crystal; space group; functional; result; experimental value
NaCdP; Pnma; DFT-r2SCAN; electron band mass 0.10 m_0; -
NbBe₂B₂; P4/mbm; DFT-r2SCAN; net magnetization 0.0 μ_B/atom; -
Mg₂PN₃; Cmc2₁; evGW0 from r2SCAN; minimum direct band gap (evGW0) 6.82 eV; -
Ga₁₂P₁₀Se₂S; P2₁; DFT-r2SCAN; theoretical minimum direct band gap 2.02 eV; -
Sc₃RuC₄; Immm; r2SCANh; cell volume per atom 11 Å3/atom; volume = 11.51 Å³/atom (293 K, diffraction)
BaAgPb; P-6m2; DFT-r2SCAN; resistivity ρ at 300 K 69 μΩ-cm; -
Tl₂CaSe₂; R3̄m; DD-r2SCANH with spin-orbit coupling; theoretical bandgap energy 1.6 eV; -
CaPd₂P₂; I4/mmm; DFT-r2SCAN; "calculated density 6.28 g/cm³; formation energy with respect to competing phases -10 meV/atom; cohesive energy (E_coh) 4.34 eV atom⁻¹; DOS at the Fermi level 0.35 per eV per atom"; -
MnS; P63/mmc; DFT-r2SCAN; "calculated density 4.24 g/cm³; formation energy with respect to competing phases 30 meV/atom; cohesive energy (E_coh) 4.18 eV atom⁻¹"; "MnS (Fm-3m): cohesive energy = 773.7 kJ/mol, or 4.009 eV per atom (298 K); MnS (cubic, Fm-3m): density = 3.99 g/cm³ (theoretical density)"
HgGeSe3; C2221; DFT-HSE06; theoretical bandgap energy 1.7 eV; -
PON; P1; DFT-r2SCAN; cell volume per atom 12 Å3/atom; -
LiCaYN₂; P3m1; r2SCAN+rVV10; "hydrostatic charge constant (dh) 7.7 pC/N; minimum principal piezoelectric strain coefficient for a field along the polar axis -10.7 pC/N; largest shear component of the piezoelectric tensor dij 38.2 pC/N; largest squared coupling factor of the thickness-shear mode 21.4 %"; -